First-principles data

According to DFT-HSE06, Cd₄Zn₄Se₇Te in Pmm2 has a calculated widest band gap in the vicinity of the Fermi level of 1.596 eV and a calculated gap between the highest occupied and lowest unoccupied levels of 1.596 eV.

At the rev-vdW-DF2 level, AgNCO in P2₁/m (remark: doubtful) shows a V/N of 15.4 Å³ per atom. When AgNCO (P21/m) is measured, the volume is 14.89 Å³/atom (diffraction).

According to r2SCAN+SOC, a neutral B interstitial defect in NbO-type MoN (24-atom host supercell, Mo-rich regime) has a ΔE_f of -0.25 eV.

At the MACE-MPA-0+D3(BJ) (machine-learned potential) level, Bi substituting for Mg (4-fold site) in Mg₂SiO₄ in Cmc2₁ (1 out of 20) shows a substitution energy E_sub of 6.07 eV.

At the mBEEF level, the (110) surface of Ta2VW3 in P4/mmm (8.9 Å film) shows a N(E) within ~0.2 eV of E_F of 0.885 states/eV per atom.

At the r2SCAN+SOC level, the (110) face of LuPo in Fm-3m (film thickness 6.5 Å) (remark: doubtful: it includes the strain energy of another functional's geometry) shows an E_surf of 0.53 J m⁻².

According to rVV10, Be substituting for Ge in chalcopyrite ZnGeP2 in I-42d (1 in 10) (remark: doubtful: it includes the strain energy of another functional's geometry) has a substitution energy E_sub of 0.83 eV.

According to PBEsol+U, NbO in Pm-3m has a N(E) within ~0.4 eV of E_F of 0.412 states/eV per atom.